Calculated properties

When ordered ZnS₀.₅Se₀.₅ (No. 8) (-1% strain applied along the [100] axis) is calculated with MS2, the electron effective mass is 0.16 m_e.
We ran mBEEF on vanadium(III) sulfide (V₂S₃) (No. 167) (remark: doubtful: the average over energy may be far from the value at the Fermi level itself, and can even change the other way) and found that its density of states within about 0.2 eV of the Fermi level is 0.641 states/eV per atom.
When ordered In₀.₅Al₀.₅Se (No. 166) is calculated with DFT-PBEsol, the density of states within about 0.2 eV of the Fermi level is 0.111 states/eV per atom, the shear modulus (Hill average) is 23.83 GPa, the Young's modulus (Hill average) is 62.18 GPa, the elastic constant C11 is 95.58 GPa, the elastic constant C12 is 31.23 GPa and the elastic constant C13 is 33.58 GPa.
We ran DFT-r2SCAN on LaBiIn2O6 (Pmn21) (+0.5% biaxial strain in the (010) plane) and found that its median energy of the optical transitions is 7.182 eV.
When LiAlSnSe4 (I-4) is calculated with DFT-r2SCAN, the hole mass (harmonic mean over directions) is 0.519 m_e and the median energy of the optical transitions is 5.655 eV.
When Zn3Ga2Se6 (R3) is calculated with PET-MAD-S 1.6 (machine-learned potential) (remark: without LO-TO splitting), the highest zone-center phonon is 247 cm-1.
When CaSnNb2O8 (I-4m2) is calculated with DFT-r2SCAN, the formation energy is -2.57 eV/atom.
We ran PET-OMat-S (machine-learned potential) on Ag₂HfS₂Se (No. 12) (+2% strain applied along the [010] axis) and found that its volume is 23.8 Å³/atom.
When Hf4ZrN4 (I4/m) (-1% biaxial strain in the (001) plane) is calculated with r2SCAN+SOC, the computed band gap is 0.00 eV.
We ran LAK on In₂Sc₃AlN₆ (No. 6) and found that its computed band gap is 1.88 eV.
When CH₆BF₄N₃ (No. 160) (under an applied pressure of 1 GPa) is calculated with HSE06+D3 (remark: without LO-TO splitting), the highest zone-center phonon is 3676 cm-1.
We ran rVV10 on C₈H₆Br₂N₂ (No. 29) and found that its formation energy is -0.11 eV/atom.
We ran DFT-r2SCAN on LiAg2NbSe4 (P-42m) and found that its elastic constant C33 is 28.14 GPa, its elastic constant C44 is 3.92 GPa and its Poisson's ratio (Hill average) is 0.289.
When Co2SiGe (P21) is calculated with DFT-PBEsol, the volume is 11.2 Å³/atom.
We ran DFT-r2SCAN on Ti₄Ir₂Co₄NiPtAl₄ (No. 121) (+1% strain applied along the [001] axis) and found that its magnetic moment is 0.37 μB/atom.
When TaMoN (No. 129) (+2% strain applied along the [001] axis) is calculated with DFT-PBEsol (remark: doubtful: two programs disagree under PBEsol), the reflectance at 589 nm is 47.11 %, the extinction coefficient at 589 nm is 2.523 and the extinction coefficient at 193 nm is 2.281.
When Pt₄Ag₃Sn (No. 139) (ε_biax = +1.2% in the (110) plane) is calculated with DFT-PBEsol, the reflectance at 589 nm is 57.50 %, the refractive index at 589 nm is 2.627, the extinction coefficient at 589 nm is 3.401, the refractive index at 193 nm is 1.556 and the extinction coefficient at 193 nm is 1.679.
When Ba2CaRuO6 (I4/m) is calculated with DFT-r2SCAN (remark: not the ground state), the volume is 14.6 Å³/atom.
When unstrained Mn3Si (Fm-3m) is measured, the volume is 11.71 Å³/atom (diffraction). We ran DFT (LDA) on Mn3Si (Fm-3m) (+1% uniaxial strain along [111]) and found that its volume is 10.5 Å³/atom.
We ran DFT-HSE06 on CsPuCO5 (P63/mmc) and found that its magnetic moment is 0.38 μB/atom.
When Sc₂GeS₄ (No. 12) is calculated with DFT (LDA) (remark: doubtful: it includes the strain energy of another functional's geometry), the formation energy is -1.52 eV/atom.
We ran PET-OMat-S (machine-learned potential) on BaCuZnGe2 (I-4m2) and found that its elastic constant C44 is 16.95 GPa, its Poisson's ratio (Hill average) is 0.319, its longitudinal speed of sound in a polycrystal is 3.737 km/s, its transverse speed of sound in a polycrystal is 1.928 km/s and its elastic Debye temperature is 231.9 K.
When VTiTaGe3 (Imm2) is calculated with optB88-vdW, the density of states within about 0.2 eV of the Fermi level is 0.860 states/eV per atom.
When W₅Rh (No. 123) is calculated with DFT-r2SCAN (remark: doubtful), the bulk modulus is 305 GPa.
When Fe₃SiO (No. 63) is calculated with DFT-PBEsol, the formation energy is -0.45 eV/atom.
When BaLa₂Se₃ (No. 164) is calculated with OFR2 (remark: doubtful: the cell isn't fully relaxed), the computed band gap is 0.00 eV.
When La₂Co₂PbGe₃Si₂ (No. 46) is calculated with DFT (LDA) (remark: doubtful: it includes the strain energy of another functional's geometry), the formation energy is -0.52 eV/atom.
We ran DFT-PBEsol on MgZrCoRh (P-42m) and found that its density of states within about 0.4 eV of the Fermi level is 0.410 states/eV per atom, its shear modulus (Hill average) is 64.39 GPa, its Young's modulus (Hill average) is 168.8 GPa, its elastic constant C11 is 217.8 GPa, its elastic constant C12 is 136.6 GPa and its elastic constant C13 is 98.11 GPa.
When MnNi₂Mg₃ (No. 123) is calculated with DFT-PBEsol (remark: not the ground state), the bulk modulus is 76 GPa.
We ran PET-OMat-S (machine-learned potential) on Cr₄Al (No. 87) and found that its elastic constant C44 is 105.4 GPa, its Poisson's ratio (Hill average) is 0.271, its longitudinal speed of sound in a polycrystal is 7.097 km/s, its transverse speed of sound in a polycrystal is 3.978 km/s and its elastic Debye temperature is 575.3 K.
We ran DFT-PBEsol on V₃PtN (No. 221) (remark: without LO-TO splitting) and found that its highest zone-center phonon is 727 cm-1.
When L12 Pt3Ag (Pm-3m) (+2.25% uniaxial strain along [111]) is calculated with WC, the density of states within about 0.2 eV of the Fermi level is 0.954 states/eV per atom and the mean Fermi velocity is 4.035 10⁵ m/s.